First-principles data

HfZrO<sub>4</sub> (HZO) (space group P2<sub>1</sub>/c) by PET-OMat-S (machine-learned potential) => mean atomic volume 12.9 Å3/atom
CoRu, (001)-oriented film, thickness of about 12 Å, with substitution of the outermost Ru by Al by DFT-r2SCAN => net magnetic moment μ 0.78 Bohr magnetons per atom
Rb-Li-La compound RbLi₄La (space group P6/mmm, No. 191) by revPBE => DOS within ~0.2 eV of E<sub>F</sub> 0.815 states/eV per atom
K2NiF4-type barium orthoplumbate by PBE+D3 (remark: doubtful: it includes the strain energy of another functional's geometry) => heat of formation -2.05 eV atom⁻¹
TlI (thallium(I) iodide), (110)-oriented film, thickness of about 15 Å, with substitution of the outermost Tl by K by HSE06@PBE => calculated E<sub>g</sub> 2.40 eV
Na2Ag2SeS (space group P4mm) by PET-OMAD-S (machine-learned potential) => frequency of the highest optical mode at Γ in the computed cell 209.6 cm-1
Ga<sub>3</sub>AsSb<sub>2</sub> (space group I-4m2) by DFT (LDA) => cell parameter a 4.181 Å, lattice parameter c 17.72 Å, density 5.657 g/cm3, average nearest-neighbour interatomic distance 2.542 Å, average distance between Ga and its 4 nearest neighbours 2.561 Å
Zr2PtNi (space group Amm2), (010) surface, 8.4 Å film by DFT-PBEsol => E<sub>surf</sub> 2.00 J/m2
(110)-oriented R-niobium(V) oxide surface, d<sub>slab</sub> = 3.7 Å by DFT-PBE => EA 4.13 eV [lab value: Nb2O5 (phase not stated): electron affinity 4.33 eV]
MgZnTe<sub>2</sub> (space group R3m), In dopant on a Zn site (InZn), site fraction 1/7 by DFT-PBEsol (remark: doubtful: the moment doesn't fit the electron count, so bands are partly filled on this k-mesh) => total spin moment per cell 0.774 μB, maximum site-projected spin moment 0.161 μB
β-indium monoselenide, two-dimensional crystal, 1 layer thick by DFT (LDA) => ionization potential 6.21 eV
4H-tin disulfide, two-dimensional crystal, 4-layer by HSEsol => calculated E<sub>g</sub> 1.98 eV [lab value: bulk SnS2 (4-layer polytype, P63mc): band gap 2.22 eV (optical absorption)]
hexagonal CsMgCl3 (space group P63/mmc), (11-20) surface, 11.2 Å film by DFT-PBE => average nearest-neighbour interatomic distance 2.701 Å, film thickness (nucleus to nucleus) 10.74 Å, shortest nearest-neighbor distance 2.449 Å
(110)-oriented chalcopyrite cadmium germanium phosphide surface (space group I-42d), d<sub>slab</sub> = 10.1 Å by DFT-PBE => EA 4.42 eV [lab value: CdGeP2 (chalcopyrite, I-42d): electron affinity 3.98 eV]
NbMo3S4Se4 (space group Pm) by DFT (LDA) (remark: doubtful: it includes the strain energy of another functional's geometry) => heat of formation -0.93 eV atom⁻¹
MgCdS2 (space group I-42d), neutral Cd vacancy, 32-atom cell by DFT-PBEsol => total spin moment per cell 2 μB, maximum site-projected spin moment 0.286 μB
(100)-oriented Cu<sub>2</sub>ScN<sub>2</sub>I surface (space group I-4m2), d<sub>slab</sub> = 6.1 Å by DFT-PBE => calculated E<sub>g</sub> 0.00 eV
1T-HfS2 (space group P-3m1), sheet, 2 layers by vdW-DF-cx => energy of cleavage 0.36 J/m2
Ni4GeSi3 (space group R3), Pd substituting for Ni (next to 1 Ge, 6 Ni and 6 Si), 25% Pd by DFT-PBE => DOS within ~0.4 eV of E<sub>F</sub> 0.400 states/eV per atom
Ru<sub>4</sub>GeSi<sub>3</sub> (space group R3), In dopant on a Ge site (InGe), site fraction 1/4 by DFT (LDA) (remark: doubtful: it includes the strain energy of another functional's geometry) => substitutional energy 1.54 eV
K3NaH4 (space group Pm-3m) by DFT-PBE => Voigt–Reuss–Hill shear modulus 12.00 GPa, E<sub>Hill</sub> 28.74 GPa, ν<sub>H</sub> 0.197, polycrystalline longitudinal sound velocity 4.700 km/s, S-wave velocity of the polycrystalline material 2.887 km/s, Debye temperature derived from elastic moduli 344.9 K
Sr<sub>2</sub>NbTiO<sub>6</sub> (space group P4/mmm), neutral O monovacancy (VO) (next to 1 Nb and 1 Ti), 30-atom cell, μ<sub>i</sub> = μ<sub>i</sub>(pure element) by DFT-PBE (remark: doubtful: it includes the strain energy of another functional's geometry) => formation energy E<sub>f</sub> 6.02 eV
AuBr (space group P42/ncm), sheet, 3 layers by PBE+D3(BJ) => average nearest-neighbour interatomic distance 2.495 Å, thickness between the outermost atoms 16.50 Å, average spacing between adjacent layers 6.226 Å
fluorite-type cobalt disilicide, neutral Si monovacancy (VSi), 48-atom simulation cell by DFT-PBE => average displacement of first-nearest-neighbor atoms away from the defect site -0.123 Å, greatest distance moved by any host atom 0.123 Å